Computed values

Mg2RhAu4 in I4/mmm by r2SCAN+rVV10 -> average volume per atom 17.8 Å^3/atom
NbS (niobium monosulfide) in P-6m2 by OFR2 -> average volume per atom 15.4 Å^3/atom; vs observed: volume 15.55 Å³/atom (diffraction)
CaRhSn in P4/nmm by DFT-PBEsol -> average volume per atom 22.6 Å^3/atom
SrCaPd2O6 in Amm2 by SevenNet-l3i5+D3(BJ) (machine-learned potential) -> average volume per atom 11.9 Å^3/atom
Ni2AuCu in P4/mmm by DFT-HSE06 (remark: doubtful) -> average volume per atom 13.5 Å^3/atom
Ti2PtPd in Cmmm by DFT-PBEsol -> average volume per atom 14.9 Å^3/atom
W4Rh in I4/m by DFT-PBEsol -> average volume per atom 15.4 Å^3/atom
Nb5Co in P4/mmm by PET-OMat-S (machine-learned potential) -> average volume per atom 17.1 Å^3/atom